Computed values

Task: estimate the r2SCAN result for K<sub>2</sub>Na<sub>2</sub>SeTe (P4mm).
Answer: volume 31.7 Å³/atom

Q: What does PBEsol give for Sr<sub>2</sub>Sb<sub>2</sub>O<sub>2</sub>Se<sub>3</sub> (C2/m)?
A: The volume is 23.2 Å³/atom.
Experimentally, Sr2Sb2O2Se3 (P21/c) has a volume of 24.05 Å³/atom (295 K, diffraction).

Task: estimate the PBEsol result for ZnGaAlO4 (Imma).
Answer: volume 9.9 Å³/atom

Task: estimate the PET-OMat-S (machine-learned potential) result for Sc<sub>4</sub>Ni<sub>8</sub>Pt<sub>8</sub>Zn<sub>3</sub>Au (Fmm2).
Answer: volume 15.0 Å³/atom

Task: estimate the PET-MAD-S 1.6 (machine-learned potential) result for Ti<sub>3</sub>AuAl<sub>2</sub> (Cmmm).
Answer: volume 16.0 Å³/atom

Task: estimate the MACE-MPA-0 (machine-learned potential) result for FeIrMnGa (F-43m).
Answer: volume 13.6 Å³/atom

Task: estimate the revTPSS result for Mg<sub>6</sub>SiCTe<sub>2</sub> (Fm-3m).
Answer: volume 21.3 Å³/atom

Q: What does PET-OMat-S (machine-learned potential) give for Mn<sub>2</sub>Fe<sub>2</sub>Co<sub>3</sub> (I4/mmm)?
A: The volume is 11.3 Å³/atom.

Q: What does Stillinger-Weber (force field) give for ZnSe (P4<sub>2</sub>/mnm)?
A: The volume is 25.2 Å³/atom.
In the lab, ZnSe (F-43m) shows a volume of 22.55 Å³/atom (diffraction).

Q: What does r2SCAN give for Au<sub>5</sub>Sn (C2/m)?
A: The volume is 18.5 Å³/atom.
When Au5Sn (R32) is measured, the volume is 17.88 Å³/atom (diffraction).

Q: What does HSE06 give for Pb<sub>7</sub>Se<sub>6</sub>Te (C2/m)?
A: The volume is 30.1 Å³/atom.

Q: What does r²SCAN+D3(BJ)-ATM give for ZnO (Pnma)?
A: The volume is 11.9 Å³/atom.
In experiments on ZnO (P63mc), the volume is 11.90 Å³/atom (293 K, diffraction).